Simulation summary

Task: estimate the r2SCAN result for Ti₂InB (P6₃/mmc).
Answer: average volume per atom 16 Å³/atom

Q: What does r2SCAN give for Ba2CaOsO6 (Fm-3m)?
A: The mass density is 6.82 g/cm³, the E_coh is 5.67 eV/atom and the total density of states (TDOS) at EF is 0.52 per eV per atom.

Q: What does HSE06 give for CsSrBi (F-43m)?
A: The calculated electronic band gap is 0.9 eV.

Task: estimate the HSEsol result for CdGaSiN₃ (Cc).
Answer: E_form -0.7 eV/atom

Task: estimate the r2SCAN result for NiMnSe₂ (Pna2₁).
Answer: largest atomic magnetic moment 4.17 μ_B, magnetisation μ0M 0.39 T and energy gain of the FM state over the most stable alternative spin configuration 48.5 meV per magnetic atom

Q: What does the RPA on the volume (on PBEsol's orbitals) give for Cu₅ScS₄ (P2/m)?
A: The equilibrium volume V0 within the random phase approximation (RPA) is 16.04 Å³/atom.

Task: estimate the PBE result for La2ZrO5 (P21/m).
Answer: net magnetization 0.0 μB per atom

Q: What does evGW0 from r2SCAN give for HfAs₂O₆F₂ (P-3)?
A: The smallest direct gap from eigenvalue self-consistent GW0 is 8.45 eV.

Q: What does r2SCAN+D4 give for AsO₂Cl₃ (Pc)?
A: The net magnetization is 0.0 μB per atom.

Task: estimate the r2SCAN+U result for Mn₆WO₁₂ (R-3).
Answer: average volume per atom 11 Å³/atom

Q: What does r2SCAN+rVV10 give for SiAs₂O₅ (P-42₁m)?
A: The net magnetization is 0.0 μB per atom.

Q: What does r2SCAN give for La₃Sn₄ (Cmcm)?
A: The net magnetization is 0.0 μB per atom.

Task: estimate the a learned potential, on a structure that the potential relaxed and DFT didn't result for trisodium borate (Cmc2₁).
Answer: volume of the MLFF-optimized structure without DFT optimization 11.81 Å³/atom, MLIP formation energy (MLIP-relaxed structure, no DFT relaxation) -2.226 eV/atom and MLIP energy above competing phases (MLIP-relaxed structure, no DFT relaxation) -69 meV atom⁻¹
When Na3BO3 (P21/c) is measured, the volume is 12.18 Å³/atom (diffraction).

Q: What does r2SCAN+U give for LiV₃O₄ (Pm-3m)?
A: The largest atomic magnetic moment is 1.96 μ_B, the magnetisation μ0M is 0.00 T, the unsigned degree of spin polarisation at EF is 0.0 % and the energy gain of the FM state over the most stable alternative spin configuration is -242.4 meV per magnetic atom.

Task: estimate the r2SCAN result for Ti₃PbH₃ (Pm-3n).
Answer: E_form -0.4 eV/atom

Q: What does r2SCAN+U give for sodium manganese dioxide (Cmcm)?
A: The average volume per atom is 11 Å³/atom.
Experiment gives NaMnO2 (C2/m) a volume of 10.70 Å³/atom (diffraction).